Computed values

RS-DDH gives neutral interstitial Ca in CaRuO<sub>4</sub> [I4<sub>1</sub>/amd, tetragonal] (48-atom cell) a theoretical widest band gap in the vicinity of the Fermi level of 1.598 eV, a theoretical HOMO-LUMO gap of 1.598 eV, a cell spin magnetic moment of 0.000 μ_B and a highest spin moment of any atom of 0.904 μ_B.
HSE06 hybrid DFT gives Bi substituting for Zr in SrZrO3 [Pnma] (1 in 8) (remark: doubtful) a cell spin magnetic moment of 0.500 μ_B and a highest spin moment of any atom of 0.090 μ_B.
r2SCAN meta-GGA gives V2NiPt3Si6 [Fmm2] a density of electronic states g(E) within roughly 0.4 eV on either side of the Fermi level of 0.474 states/eV per atom, a spin polarisation of the electronic states near the Fermi level of 62.38 % and a highest spin moment of any atom of 0.956 μ_B.
r2SCAN meta-GGA predicts that a Se-on-I substitution (next to 2 In, 3 Rb and 1 Tl) in Rb<sub>2</sub>TlInI<sub>4</sub> [P2/m, monoclinic] (1 in 16) has a ΔE<sub>sub</sub> of 1.57 eV.
HSE12 predicts that the (11-20) surface of In4P3As [R3m] (4.2 Å film) has an EA of 3.26 eV.
rMS-RPBEl gives the (101) WPt<sub>3</sub>Cu<sub>2</sub> surface [P4/mmm, tetragonal] (10.7 Å film) (remark: doubtful: it includes the strain energy of another functional's geometry) a γ<sub>surf</sub> of 2.20 J/m^2.
HSEsol gives a neutral vacancy on the Ge sublattice (site 7 of 8) in Ti<sub>2</sub>PtPdGe<sub>2</sub> [Pm, monoclinic] (48-atom cell) (remark: doubtful) a cell spin magnetic moment of 0.500 μ_B and a highest spin moment of any atom of 0.263 μ_B.
PET-MAD-S 1.6 (machine-learned potential) predicts that In substituting for Cu (site 2 of 2) in Cu3SbS4 [Pmn21] (1 in 12) has a ΔE<sub>sub</sub> of -0.18 eV.
r2SCAN meta-GGA predicts that Sc6AlGaO2 [Fmmm] has a polycrystalline shear wave velocity of 3.246 km/s and an elastic-constant Debye temperature T<sub>D</sub> of 420.9 K.
HSE06 hybrid DFT predicts that the (001) IrSb<sub>2</sub> surface [P2<sub>1</sub>/c, monoclinic] (9.1 Å film) (remark: doubtful) has a work function φ of 4.72 eV.
MACE-MPA-0+D3(BJ) (machine-learned potential) predicts that In<sub>2</sub>S<sub>2</sub>Se [R-3m, rhombohedral] has a mean atomic volume of 23.0 Å³/atom.
GGA-PBEsol gives a neutral vacancy on the Al sublattice (site 2 of 2) in Ga<sub>6</sub>Al<sub>2</sub>AsSb<sub>7</sub> [P3m1, trigonal] (48-atom cell) (remark: doubtful) a cell spin magnetic moment of 0.362 μ_B and a highest spin moment of any atom of 0.043 μ_B.
HISS+SOC gives a neutral W vacancy (next to 4 S and 2 Te) in a sheet of NbW2S5Te (27-atom cell) a density of electronic states g(E) within roughly 0.4 eV on either side of the Fermi level of 0.242 states/eV per atom.
r²SCAN+SOC predicts that a Zr-on-Y substitution in ThSi2-type YSi<sub>2</sub> [I4<sub>1</sub>/amd, tetragonal] (1 in 10) (remark: doubtful: it includes the strain energy of another functional's geometry) has a ΔE<sub>sub</sub> of 1.03 eV.
HSE06 hybrid DFT predicts that an Au-on-Cu substitution in Ir<sub>4</sub>CuAl<sub>5</sub> [P4/mmm, tetragonal] (1 in 4) has a density of electronic states g(E) within roughly 0.4 eV on either side of the Fermi level of 0.168 states/eV per atom.
mBEEF predicts that MgScPt<sub>4</sub>Si<sub>2</sub> [Amm2, orthorhombic] has a density of electronic states g(E) within roughly 0.4 eV on either side of the Fermi level of 0.290 states/eV per atom.
r²SCAN-L predicts that an In-on-Si substitution in orthorhombic ZnSiN<sub>2</sub> [Pna2<sub>1</sub>, orthorhombic] (1 in 8) has a cell spin magnetic moment of 1 μ_B and a highest spin moment of any atom of 0.131 μ_B.
GGA-PBEsol predicts that a P-on-Si substitution (site 4 of 5) in Mo<sub>3</sub>Si<sub>5</sub>C<sub>8</sub> [R3m, rhombohedral] (20% P) has a density of electronic states g(E) within roughly 0.4 eV on either side of the Fermi level of 0.437 states/eV per atom.
HSE06 hybrid DFT gives a neutral vacancy on the Ga sublattice (site 2 of 2) in Ga<sub>3</sub>AlSb<sub>4</sub> [C222<sub>1</sub>, orthorhombic] (32-atom cell) a theoretical widest band gap in the vicinity of the Fermi level of 0.575 eV and a theoretical HOMO-LUMO gap of 0.000 eV.
r²SCAN+D3(BJ) predicts that Pd<sub>2</sub>CuAgBr<sub>12</sub> [C2/m, monoclinic] has a mass per unit volume of 5.017 g/cm^3, an average nearest-neighbor distance of 2.489 angstrom, a lattice parameter a of 13.08 angstrom, a b lattice parameter of 10.69 angstrom, a c-axis length of 6.596 angstrom and a β angle of the conventional unit cell of 105.4 degrees.
HISS gives a (110)-oriented film of MgF<sub>2</sub> (about 10 Å thick) a theoretical energy gap of 9.25 eV.
r2SCAN meta-GGA predicts that the (110) surface of Mg2Zr2Ti [I4/mmm] (6.4 Å film) has a work function φ of 3.61 eV.
In the lab, undoped Lu2Si2O7 (C2/m) shows an optical gap of 7.15 eV (10 K, exciton peak in synchrotron VUV luminescence excitation). HSE06 hybrid DFT gives a vanadium-on-Si substitution in thortveitite-type Lu<sub>2</sub>Si<sub>2</sub>O<sub>7</sub> (1 in 6) a theoretical widest band gap in the vicinity of the Fermi level of 3.062 eV, a theoretical HOMO-LUMO gap of 3.062 eV, a cell spin magnetic moment of 1 μ_B and a highest spin moment of any atom of 0.783 μ_B.
rev-vdW-DF2 predicts that an isolated sheet of PdGeS<sub>3</sub> [Cmc2<sub>1</sub>, orthorhombic] (1 layer) has an IP of 5.70 eV.
r2SCAN meta-GGA predicts that IrNi<sub>2</sub>Ge [P4/mmm, tetragonal] has a lattice parameter a of 3.626 angstrom and a c-axis length of 3.722 angstrom.
HSE06 hybrid DFT gives Pt<sub>3</sub>SSe<sub>3</sub>Te<sub>2</sub> [Cm, monoclinic] a theoretical energy gap of 0.00 eV.
GGA-PBEsol predicts that the (100) MgNiSi surface [P4/nmm, tetragonal] (9.6 Å film) has a density of electronic states g(E) within roughly 0.2 eV on either side of the Fermi level of 0.576 states/eV per atom.
HSE03 gives Ti4AuInC2 [P-6m2] a density of electronic states g(E) within roughly 0.2 eV on either side of the Fermi level of 0.591 states/eV per atom.
HSE06 hybrid DFT gives the (001) Sc<sub>5</sub>Sb<sub>4</sub>Te surface [I4/m, tetragonal] (5.8 Å film) a work function φ of 3.79 eV.
GGA-PBEsol gives Bi<sub>2</sub>VSbO<sub>8</sub> [I-4, tetragonal] (remark: doubtful) an effective mass of electrons of 2.76 m0.
LAK predicts that HfTiW<sub>2</sub>As<sub>4</sub> [Cm, monoclinic] (remark: doubtful: it includes the strain energy of another functional's geometry) has an enthalpy of mixing ΔH<sub>mix</sub> from the Pmc21 end members TiWAs<sub>2</sub> and HfWAs<sub>2</sub> of 8.942 meV/atom.
r2SCAN meta-GGA gives a Zn-on-In substitution (site 1 of 3) in Ag<sub>2</sub>In [P-6m2, hexagonal] (1 in 16) (remark: doubtful) a density of electronic states g(E) within roughly 0.4 eV on either side of the Fermi level of 0.244 states/eV per atom.